Computed values

Task: estimate the r2SCAN+U+rVV10 result for VTa2O7 (Cc, #9).
Answer: mass density 7.77 g cm⁻³ and decomposition energy ΔEd (compound minus competing phases) 29 meV/atom

Task: estimate the r2SCAN+rVV10 result for Sc2Te3 (Fddd, #70).
Answer: volume per atom 29.7 Å³ per atom
In the lab, Sc2Te3 (Fddd) shows a volume of 29.41 Å³/atom (298 K, diffraction).

Task: estimate the r2SCAN result for MoNbO2 (Pm, #6) (remark: the magnetic order is undecided).
Answer: net spin moment 0.17 μB per atom

Q: What does r2SCAN give for HfFeMnN3 (Cm, #8)?
A: The volume per atom is 11.9 Å³ per atom.

Task: estimate the r2SCAN result for BiTi2CsTe (I4mm, #107).
Answer: bulk modulus B0 27 GPa

Q: What does r2SCAN give for FeGaAl (I4mm)?
A: The net spin moment is 0.00 μB per atom.

Task: estimate the r2SCAN result for Cr2AsP (001) (Pmmn, #59).
Answer: surface energy γ 1.22 J/m²

Q: What does r2SCAN give for Co3B2 (P4/mbm)?
A: The volume per atom is 8.3 Å³ per atom.